At the PBEsol level, CaAu2Al (P63/mmc) shows an E_form of -0.67 eV/atom.

At the LMBJ level, TaNbN2 (Pc) (remark: doubtful) shows a hole effective mass m_h* harmonically averaged over directions of 0.857 m_e.

At the PBEsol level, CrB-type MnB (+2% equibiaxial strain in (001)) shows a length of lattice vector a of 2.971 angstrom, a cell length b of 7.682 angstrom, a cell length c of 2.896 angstrom, a ρ of 6.608 g/cm3, a mean nearest-neighbor separation of 1.973 angstrom and a shortest B–X distance (X in the first shell) of 1.796 angstrom. Measurements on MnB (Cmcm) find a = 3.01, b = 7.639, c = 2.942 Å (single crystal, single-crystal X-ray diffraction, on the paper's own axes). Measurements on unstrained MnB (orthorhombic, Pnma) find a density of 6.45 g/cm³ (298 K).

According to PBEsol, PtAgF4 (C2/m) has a volume of 15.1 Å³/atom.

At the PBEsol level, Cu2HfP2 (P-3m1) shows a volume of 14.8 Å³/atom.

According to HSE06+BSE, SrMg2Ta2O8 (R3m) has a BSE refractive index at 589 nm of 1.957.

According to B3LYP, C2H7N3O2 (P-1) ((010)-plane biaxial strain: +2.4%, cell clamped out of plane) has a computed lowest direct bandgap of 5.633 eV.

According to PET-MAD-S 1.6 (machine-learned potential), Ca2In (Pnma) (+2% biaxial strain in the (001) plane, other dimensions held) has an energy difference ΔE with respect to the unstrained lattice of 5.031 meV/atom and a direction-averaged in-plane stress σ_ip (positive for tension) of 1.214 GPa.

According to SOGGA, CrPt2 (Immm) (remark: not the ground state; doubtful) has a volume of 13.6 Å³/atom.

At the r²SCAN+rVV10 level, NbSnPtSe6 (R3) (on the lattice of NbSnPtS6) shows a mean nearest-neighbor separation of 2.521 angstrom and an average nearest-neighbor distance at the 3-coordinate Se site of 2.589 angstrom.

According to r2SCAN, Pt2PbSi2 (P63/mmc) has a length of lattice vector a of 4.067 angstrom, a cell length c of 13.01 angstrom, a ρ of 11.65 g/cm3 and a mean nearest-neighbor separation of 2.490 angstrom.

At the r2SCAN level, CoAg4Cu3 (P3m1) shows an electronic density of states near the Fermi level (within about 0.2 eV) of 0.382 states/eV per atom, a spin polarization near the Fermi level of -27.73 % and a maximum site-projected spin moment of 2.061 Bohr magnetons.

According to SCAN, SnPtS4 (P2/m) has a conduction-band effective mass of 0.54 m_e.

At the SevenNet-l3i5 (machine-learned potential) level, Ir7Co (Fm-3m) shows a polycrystalline longitudinal elastic wave velocity v_l of 4.890 km/s, a transverse elastic wave velocity in the polycrystal of 2.442 km/s and an elastic-constant Debye temperature T_D of 337.1 K.

At the r2SCAN level, Zr3TiAs4 (P3m1) shows an electronic density of states near the Fermi level (within about 0.2 eV) of 0.359 states/eV per atom, a G_Hill of 72.96 GPa, a polycrystalline Young's modulus (Hill) of 183.3 GPa, a C11 of 189.1 GPa, a C12 of 82.95 GPa and a C13 of 93.18 GPa.

According to rVV10, C7H12Cl6N6O6 (C2) (at p = 1 GPa) (remark: without LO-TO splitting) has an ω_max(Γ) of 3588 cm^-1.

According to rMS-RPBEl, CoGaGe (P4/nmm) ((001)-plane biaxial strain: +2.4%, cell clamped out of plane) has an electronic density of states near the Fermi level (within about 0.2 eV) of 0.338 states/eV per atom, a spin polarization near the Fermi level of 14.06 % and a maximum site-projected spin moment of 0.680 Bohr magnetons.

According to rVV10, PtV2S6 (C2/m) (at p = 3 GPa) has a computed bandgap energy of 0.00 eV.

At the HSE06 level, CdCo3O4 (R-3m) (remark: doubtful: it includes the strain energy of another functional's geometry) shows an E_form of -1.25 eV/atom.

According to HSE06, Fe3RhPt2 (P3m1) (fixed Ru3RhPt2 cell) has a net spin moment of 1.88 μB per atom.

At the PET-MAD-S 1.6 (machine-learned potential) level, LaCu5 (F-43m) shows a polycrystalline longitudinal elastic wave velocity v_l of 3.880 km/s, a transverse elastic wave velocity in the polycrystal of 1.798 km/s and an elastic-constant Debye temperature T_D of 243.5 K. Experimentally, LaCu5 (Haucke compound, P6/mmm) has a Debye temperature of 258.9 K (polycrystal, calorimetric, low-temperature calorimetry).

According to PBEsol, Nb2Ag (Cmmm) has an E_form of 0.21 eV/atom.

According to HSE06+D3(BJ), C10H6N4O4 (Fmmm) (at p = 1.5 GPa) has a computed bandgap energy of 2.97 eV.

At the r2SCAN level, MgPd5Hg2 (I4/mmm) shows a ρ of 12.15 g/cm3, a mean nearest-neighbor separation of 2.759 angstrom, a length of lattice vector a of 4.293 angstrom, a cell length c of 14.21 angstrom and an average nearest-neighbor distance at the 12-coordinate Hg site of 2.902 angstrom.